Simulation summary

r2SCAN run on KCu2Cl4F (P21/c) finished: volume = 24.0 Å^3/atom
r2SCAN run on Ca3Ag4Au3 (Pnma) finished: volume = 22.1 Å^3/atom
r2SCAN+U run on La3ScO6 (Cmc21), no spin finished: volume = 16.3 Å^3/atom
r2SCAN run on NbInSn (P-1) finished: volume = 22.5 Å^3/atom
r2SCAN run on CrSi₂ (I4/mmm) finished: volume = 11.6 Å^3/atom; vs measured: CrSi2 (P6422): volume 12.02 Å³/atom (diffraction)
r2SCAN run on Ag₂Zn₂SiO₅ (Pc) finished: volume = 12.7 Å^3/atom
r2SCANh run on MgNi₂H₃ (Cmce) finished: volume = 7.5 Å^3/atom
r2SCAN run on Na₃BP₂O₈ (C2/c) finished: volume = 11.7 Å^3/atom; vs measured: volume 11.78 Å³/atom (diffraction)
r2SCAN+rVV10 run on AuAl₂TiS₅ (Pmmm) finished: volume = 20.9 Å^3/atom
r2SCAN run on MgRu₂O₅ (C2/c) finished: volume = 10.7 Å^3/atom
r2SCAN+U+rVV10 run on Tl₂Mn₂(SO₄)₃ (P2₁3) finished: volume = 13.8 Å^3/atom
r2SCAN+U run on Rb₂Cu₃SbF₁₁ (Cm) finished: volume = 16.0 Å^3/atom
r2SCAN+rVV10 run on Sm₅Th₃Sb₈ (R3̄m) finished: volume = 31.5 Å^3/atom
r2SCAN run on gamma′-Ni₃Al finished: volume = 11.0 Å^3/atom
PBEsol run on ZrFeBi (F4̄3m) finished: volume = 19.9 Å^3/atom
r2SCAN run on MgSc₂S₄ (C2/m) finished: volume = 19.3 Å^3/atom; vs measured: MgSc2S4 (Fd-3m): volume 21.43 Å³/atom (diffraction)
r2SCAN+rVV10 run on Mg₂HfAs (Cmcm) finished: volume = 19.2 Å^3/atom
r2SCAN run on K₂Cd₄MnO₄(ClO₄)(OH)₈ (P2₁) finished: volume = 12.5 Å^3/atom
r2SCAN+rVV10 run on NiAs-type MnO (P6₃/mmc) finished: volume = 10.7 Å^3/atom; vs measured: MnO (Fm-3m): volume 10.98 Å³/atom (diffraction)
r2SCAN+rVV10 run on As2Te2Se (R-3m) finished: volume = 26.7 Å^3/atom
r2SCAN run on Ca₃MnN₃ (P6₃/m) finished: volume = 15.9 Å^3/atom
r2SCAN+U run on FeVO₂(OH)₂ (Pm) finished: volume = 8.3 Å^3/atom
r2SCAN+rVV10 run on MoS (C2/m) finished: volume = 17.1 Å^3/atom
r2SCAN run on In₂RuO₅ (P3̄m1) finished: volume = 12.7 Å^3/atom
r2SCAN+U run on Fe3TiO6 (C2/m) finished: volume = 10.9 Å^3/atom
r2SCAN run on zircon-type ScAsO₄ finished: volume = 11.5 Å^3/atom
r2SCAN+rVV10 run on Ir₂VO₇ (P2₁/c) finished: volume = 11.2 Å^3/atom
HSEsol run on CsPaSe₃ (Pnma) finished: volume = 34.1 Å^3/atom
r2SCAN run on Hf6V2Ge (P-6m2) finished: volume = 20.0 Å^3/atom
PBEsol run on SrNiN (Pnma) finished: volume = 17.3 Å^3/atom
r2SCAN run on Zn₂InN (P3) finished: volume = 15.2 Å^3/atom
r2SCAN run on Cr₃Mn₃In₂ (P4/mmm) finished: volume = 16.1 Å^3/atom